Calculations on rhodium aluminide (R-3m, No. 166) with DFT (PBEsol) yield a formation enthalpy of -0.7 eV atom⁻¹. In experiments on RhAl (Pm-3m), the formation enthalpy is -1.102 eV/atom (powder, direct synthesis calorimetry).